First-principles data

At the PBE+D3(BJ) level, orthorhombic Zn3S2Se in No. 44 (-2% biaxial strain in the (010) plane) shows a theoretical smallest direct gap of 1.809 eV.

At the HSE06@PBE level, ilmenite NaSbO3 in R-3 (+1.2% biaxial strain in the (0001) plane) shows a theoretical band gap of 4.05 eV. Experiment gives unstrained NaSbO3 (ilmenite, R-3) a band gap of 3.6 eV.

At the DFT-LDA level, tetragonal PtCu in No. 99 (-4.5% uniaxial strain along [100], other dimensions held) shows a mean distance to the nearest neighbour of 2.511 Å, a shortest distance from Cu to its first shell of neighbours of 2.400 Å and a longest distance from Cu to its first shell of neighbours of 2.725 Å.

According to DFT (r2SCAN), K4GeCS6 in P-62m (remark: without LO-TO splitting) has a highest zone-center phonon of 886 cm⁻¹.

At the DFT-LDA level, trigonal InBNAs in No. 156 shows a formation energy of 0.29 eV per atom.

According to Tersoff (force field), rhombohedral ordered Si0.5Ge0.5 in No. 166 (-1.5% biaxial strain in the (11-20) plane) has an energy relative to the unstrained cell of 5.875 meV/atom and a mean in-plane stress, positive in tension of -3.017 GPa.

According to PBE0@PBE, a nanosheet of PbZnTe2 (+1% biaxial strain in its plane) has a theoretical smallest direct gap of 2.376 eV.

At the r2SCAN+rVV10 level, monoclinic ordered Sn0.5Ge0.5Se0.25Te0.75 in No. 6 (+0.5% biaxial strain in the (001) plane) shows a theoretical smallest direct gap of 0.697 eV.

At the DFT (PBEsol) level, a nanosheet of ZrSn3S8 shows an electron effective mass of 0.36 electron masses.

At the DFT (r2SCAN) level, Sr3Ir2O7 in Ccce (+2% uniaxial strain along [100]) shows a longest distance from O to its first shell of neighbours of 2.027 Å and a mean transverse strain of -0.688 %.

At the PET-OMAD-S (machine-learned potential) level, L12 YIn3 shows a bulk modulus of 60 GPa.

At the hybrid DFT (HSE06) level, orthorhombic HfNbTi2O8 in No. 35 (+4.5% shear strain between [100] and [001]) shows a largest spin moment on one atom of 0.548 μB.

At the PBE+D3(BJ) level, Au2BrI in Amm2 (on the lattice of Au2ClI) shows a density of states at the Fermi level of 0.063 states/eV per atom.

According to DFT-LDA, a nanosheet of ordered MoSe0.5S1.5 (remark: doubtful) has an ionization energy of 5.79 eV.

According to DFT (PBEsol), orthorhombic NbCr3C4 in No. 47 (on the lattice of VCr3C4) has a magnetic moment of 0.23 μB per atom.

According to vdW-DF2, hexagonal tripotassium antimonide in No. 194 (at 4 GPa) has a volume of 36.5 Å³ per atom. Experimentally, K3Sb (P63/mmc) at ambient pressure has a volume of 42.02 Å³/atom (diffraction).

According to MACE-MPA-0 (machine-learned potential), trigonal ordered CuGa0.5In0.5O2 in No. 164 has a formation energy of -1.33 eV per atom.

At the PBE+D3(BJ) level, trigonal ordered WS0.25Se1.75 in No. 156 shows a theoretical band gap of 0.74 eV.

At the PET-OMAD-S (machine-learned potential) level, cubic Si3As4 in No. 220 shows a volume of 20.3 Å³ per atom.

At the DFT (PBEsol) level, Ni3Al4 in C2/m (-1.2% biaxial strain in the (100) plane) shows a volume of 13.9 Å³ per atom.

At the TPSS level, fcc nickel (no spin) (remark: doubtful) shows a density of states within about 0.4 eV of the Fermi level of 2.161 states/eV per atom.

According to LAK, ScInN2 in P4/mmm has an electron effective mass of 0.15 electron masses.

According to GFN1-xTB (tight binding), 2H-WSe2 in P63/mmc has a shear modulus (Hill average) of 40.06 GPa, a Young's modulus (Hill average) of 96.71 GPa, an elastic constant C11 of 183.2 GPa, an elastic constant C12 of 24.10 GPa and an elastic constant C13 of 11.92 GPa. In the lab, WSe2 (P63/mmc) shows a Young's modulus of 258.6 GPa (monolayer).

According to DFT (r2SCAN), Nb4C3Si in P63/mmc (-1% uniaxial strain along [0001]) (remark: doubtful) has a density of states within about 0.4 eV of the Fermi level of 0.366 states/eV per atom and an energy relative to the unstrained cell of 1.078 meV/atom.

At the DFT (PBE) level, Mo2CoAl in F-43m shows a density of 8.181 g/cm³, a mean distance to the nearest neighbour of 2.636 Å, a lattice constant a of 6.087 Å and a mean distance from the Mo site to its 8 nearest neighbours of 2.636 Å.

According to DFT (PBE), a nanosheet of ordered Mo0.25W0.75Te2 has an electron effective mass of 0.46 electron masses.

According to PET-OMAD-S+D3(BJ) (machine-learned potential), trigonal TiSn3S5Se3 in No. 156 has a lowest optical phonon at the zone centre (negative if imaginary) of 21.40 cm⁻¹.

At the PET-OMat-S (machine-learned potential) level, CuAu-ordered GaP0.5As0.5 shows a bulk modulus of 66 GPa.

According to EAM (force field), epsilon-elemental iron has a shear modulus (Hill average) of 27.82 GPa, a Young's modulus (Hill average) of 76.50 GPa, an elastic constant C11 of 142.8 GPa, an elastic constant C12 of 115.4 GPa, an elastic constant C13 of 48.50 GPa and an elastic constant C33 of 208.5 GPa. As measured, Fe (Im-3m) has a Young's modulus of 207 GPa (annealed). As measured, Fe (α, Im-3m) has a shear modulus of 82 GPa (293 K).

At the DFT (PBE) level, tetragonal HfNbN2 in No. 123 (remark: doubtful) shows a mean Fermi velocity of 8.396 10⁵ m/s.

At the PBE+D3(BJ) level, rhombohedral Ta2SiS2 in No. 166 (-1.5% biaxial strain in the (0001) plane) shows a lattice constant a of 3.451 Å, a lattice constant c of 26.00 Å, a density of 8.437 g/cm³, a mean distance to the nearest neighbour of 2.492 Å, a shortest distance from Ta to its first shell of neighbours of 2.487 Å and a longest distance from Ta to its first shell of neighbours of 2.499 Å.

At the PBE+D3(BJ) level, Al2SeS in P-6m2 (remark: without LO-TO splitting) shows a highest zone-center phonon of 484 cm⁻¹.